First-principles data

BeAl2O4 (beryllium aluminum oxide) (Pnma) | rev-vdW-DF2 | theoretical minimum direct band gap: 6.32 eV; vs expt.: band gap = 9.0 eV (single crystal, 300 K, estimate from VUV reflection and luminescence excitation spectra)
L12 YPt3 (Pm-3m) | PBE | formation energy from the elements: -0.99 eV atom⁻¹; vs expt.: formation enthalpy = -348 kJ/mol (give or take 0.021, by direct synthesis calorimetry)
HfAg intermetallic (P4/nmm) | rVV10 | cell volume per atom: 19.9 Å³/atom
europium bismuth tungsten oxide (EuBiW2O9) (Pnma) | r²SCANh | theoretical minimum direct band gap: 1.77 eV
lacunar spinel GaNb4S8 | PBE | cell volume per atom: 19.6 Å³/atom; vs expt.: volume = 19.15 Å³/atom (50 K, diffraction)
strontianite (SrCO3) (Pnma) | MS2 | G (polycrystalline average): 32.5 GPa | Young's modulus of a randomly oriented polycrystal: 83.3 GPa | orientation-averaged Poisson's ratio: 0.283 | elastic constant C11: 74.2 GPa | elastic constant C12: 34.2 GPa | elastic constant C13: 44.0 GPa; vs expt.: shear modulus = 32 GPa (strontianite (aragonite type), single crystal, 298 K, aggregate from single-crystal stiffnesses, Brillouin spectroscopy)
9R-barium ruthenate (R-3m) | SCAN | formation energy from the elements: -2.08 eV atom⁻¹
Ag5SbS4 (Cmc21) | r²SCAN+D4 | cell volume per atom: 20.7 Å³/atom; vs expt.: volume = 20.80 Å³/atom (diffraction)
orthorhombic samarium chromite | PBEsol | formation energy from the elements: -2.83 eV atom⁻¹
A15 Mo3Ga | r²SCAN0 | cell volume per atom: 14.7 Å³/atom; vs expt.: volume = 15.05 Å³/atom (35 K, diffraction)
AlSb (F-43m) | PBE0 | unit-cell parameter a: 6.168 Å; vs expt.: a = 6.14 Å (cubic)
rock-salt CaO (Fm-3m) | SCAN | unit-cell parameter a: 4.782 Å; vs expt.: a = 4.811 Å (cubic)
Mg2Si (magnesium silicide) (Fm-3m) | HSE06 (remark: without LO-TO splitting) | maximum zone-center phonon frequency (no LO-TO splitting): 282 1/cm; vs expt.: highest zone-centre phonon = 267 cm⁻¹ (at 300 K)
YAG (yttrium aluminum garnet) (Ia-3d) | BEEF-vdW | elastic constant C33: 301 GPa | elastic constant C44: 107 GPa | elastic constant C66: 107 GPa; vs expt.: C44 = 115 GPa (garnet, single crystal, 298 K)
rock-salt LaSb (Fm-3m) | AM05 | cell volume per atom: 33.7 Å³/atom; vs expt.: volume = 33.93 Å³/atom (diffraction)
TlInP2Se6 (P-1) | r²SCAN+D4 | formation energy from the elements: -0.39 eV atom⁻¹
Li2Mo2O5(SeO3)2 (Pmn21) | HSE06 | cell volume per atom: 13.2 Å³/atom
spinel CdCr2S4 (Fd-3m) | HSEsol | net magnetic moment μ: 0.86 μB per atom; vs expt.: saturation moment per atom = 0.793 μB (spinel, single crystal, 4.2 K, vapor transport grown)
iron pyrite (FeS2) | HSE06+D3 | unit-cell parameter a: 5.349 Å; vs expt.: a = 5.418 Å (pyrite)
K2Hg(CN)4 (Fd-3m) | r²SCAN | cell volume per atom: 23.9 Å³/atom; vs expt.: volume = 23.61 Å³/atom (diffraction)
monoclinic germanium phosphide | MS2 | formation energy from the elements: -0.04 eV atom⁻¹; vs expt.: formation enthalpy = -21 kJ/mol (298.15 K)
LaSbS2Br2 (P21/c) | HSE06 | cell volume per atom: 30.6 Å³/atom; vs expt.: volume = 28.48 Å³/atom (diffraction)
L21 Ni2VSn | AM05 | V spin moment: 0.78 μ_B
manganese vanadium oxide (MnV2O4) (Fd-3m) | r²SCAN0 | Mn spin moment: 4.08 μ_B | V spin moment: 1.58 μ_B; vs expt.: ordered moment = 4.2 μB (for Mn, roughly, at 5 K, by neutron diffraction, on a powder), ordered moment = 1.3 μB (for V, roughly, at 5 K, by neutron diffraction, on a powder)
HgCr2S4 (mercury chromium sulfide) (Fd-3m) | HSE06+D3 (remark: D3 may have made this false) | theoretical band-gap energy: 0.97 eV; vs expt.: optical gap = 1.4 eV (spinel, 298 K)
VCl3 (vanadium(III) chloride) (R-3) | HSEsol | theoretical minimum direct band gap: 2.42 eV; vs expt.: VCl3 (R-3): band gap = 2.08 eV (film, 1 layer, 4.3 K, scanning tunnelling spectroscopy)
Rh2S3 (Pbcn) | r²SCAN | formation energy from the elements: -0.63 eV atom⁻¹; vs expt.: formation enthalpy = -260 kJ/mol (298 K, thermochemical tables)
BiMnO3 (bismuth manganite) (C2/c) | LAK | cell volume per atom: 12.9 Å³/atom
Pb4V2O4(Se2O5)(SeO3)4 (Fdd2) | optB88-vdW | unit-cell parameter a: 12.356 Å | cell length b: 24.909 Å | unit-cell edge length c: 13.028 Å; vs expt.: a = 12.215, b = 25.029 Å (single crystal, 296 K, single-crystal X-ray diffraction, on the paper's own axes)
demicheleite-(Cl) (BiSCl) (Pnma) | PBE+D3 | unit-cell parameter a: 7.792 Å | cell length b: 3.991 Å | unit-cell edge length c: 9.769 Å; vs expt.: a = 7.75, b = 3.994, c = 9.976 Å (powder X-ray diffraction, on the paper's own axes)
cubic perovskite rubidium calcium fluoride | r²SCAN0 | elastic constant C33: 125 GPa | elastic constant C44: 21.3 GPa | elastic constant C66: 21.3 GPa
EuIr2Si2 (I4/mmm) | AM05 | longitudinal velocity of sound: 5.04 km/s | transverse sound velocity vt: 3.00 km/s | Debye temp.: 387 K; vs expt.: Debye temperature = 270 K (single crystal, calorimetric, low-temperature specific heat)